Computed values

| Crystal | Symmetry | System | Functional | Result | experiment |
|---|---|---|---|---|---|
| NaInS2 | R-3m, #166 | - | PBEsol | lattice parameter a 3.800 Å; lattice parameter c 19.90 Å; theoretical density 4.042 g/cc; average nearest-neighbor distance 2.694 Å | a = 3.803, c = 19.89 Å (powder, X-ray diffraction) |
| MoNi7 | P-6m2, #187 | biaxially strained by +1% in the (0001) plane | r²SCAN | lattice parameter a 5.051 Å; lattice parameter c 4.036 Å; theoretical density 9.439 g/cc; average nearest-neighbor distance 2.486 Å; shortest Mo nearest-neighbour distance 2.504 Å; longest Mo bond length in the first coordination shell 2.525 Å | - |
| Mg2LaSmCu4 | P-6m2, #187 | -1% uniaxial strain parallel to [0001] | PBEsol | lattice parameter a 4.587 Å; lattice parameter c 8.553 Å; theoretical density 6.309 g/cc; average nearest-neighbor distance 2.774 Å; shortest Sm nearest-neighbour distance 2.834 Å; longest Sm bond length in the first coordination shell 3.356 Å | - |
| InAlWO6 | P-31c, #163 | - | r²SCAN | lattice parameter a 4.992 Å; lattice parameter c 9.193 Å; theoretical density 7.058 g/cc; average nearest-neighbor distance 1.932 Å; shortest O nearest-neighbour distance 1.897 Å; longest O bond length in the first coordination shell 1.922 Å | - |
| NbWZr2S8 | P3m1, #156 | at 1.5 GPa | r²SCAN+D3(BJ) | lattice parameter a 3.382 Å; lattice parameter c 24.03 Å; theoretical density 4.992 g/cc; average nearest-neighbor distance 2.497 Å; shortest S nearest-neighbour distance 2.455 Å; longest S bond length in the first coordination shell 2.533 Å | - |
| W3S2Se2Te2 | P3m1, #156 | - | r²SCAN+D3(BJ) | lattice parameter a 3.322 Å; lattice parameter c 20.48 Å; theoretical density 8.730 g/cc; average nearest-neighbor distance 2.557 Å; shortest W nearest-neighbour distance 2.442 Å; longest W bond length in the first coordination shell 2.692 Å | - |
| Co7Ni2 | P-31m, #162 | - | r²SCAN | lattice parameter a 4.278 Å; lattice parameter c 6.062 Å; theoretical density 9.160 g/cc; average nearest-neighbor distance 2.461 Å | - |
| SrNiAl2 | Cmcm | - | r²SCAN | lattice parameter a 4.103 Å; cell parameter along the b axis 11.37 Å; lattice parameter c 7.151 Å; theoretical density 3.988 g/cc; average nearest-neighbor distance 2.603 Å | - |